First-principles data

At the r2SCAN0 level, RbPSe₆ [Pca2₁, No. 29] shows a theoretical band gap of 3.65 eV.
According to HSEsol, NbCo₃ [P6₃mc, No. 186] has a net magnetic moment of 1.54 μB/atom. Experimentally, NbCo3 (C15, Fd-3m) has a saturation moment per atom of 0.128 μB.
At the r2SCAN+D3 level, NaI [Fm-3m] shows a formation energy of -1.50 eV/atom. When NaI (Fm-3m) is measured, the formation enthalpy is -287.7 kJ/mol (compiled standard enthalpy).
At the r2SCAN+rVV10 level, Zn3P2S8 [P-4n2] shows a lattice constant a of 7.754 Å and a lattice constant c of 9.074 Å. Experiment gives Zn3P2S8 (P-4n2) a = 7.823, c = 9.053 Å (diffraction).
At the PBE level, rock-salt CeN shows a spin moment of Ce of 0.26 μB.
According to revPBE, NaSmP₂S₆ [P2₁/c, No. 14] has a volume of 24.4 Å³/atom. In experiments on it, the volume is 21.80 Å³/atom (diffraction).
According to PBEsol, orthorhombic LaGaO3 [Pnma] has an elastic constant C33 of 310 GPa, an elastic constant C44 of 94.2 GPa and an elastic constant C66 of 95.3 GPa.
At the G0W0@r2SCAN, plus r2SCAN's shift by spin-orbit coupling level, α-Sb₅O₇I (cell and ions relaxed in r2SCAN+rVV10) shows a theoretical least direct gap of 4.11 eV. Measurements on it find an optical gap of 3.3 eV (2MC, single crystal, 298 K, optical absorption edge).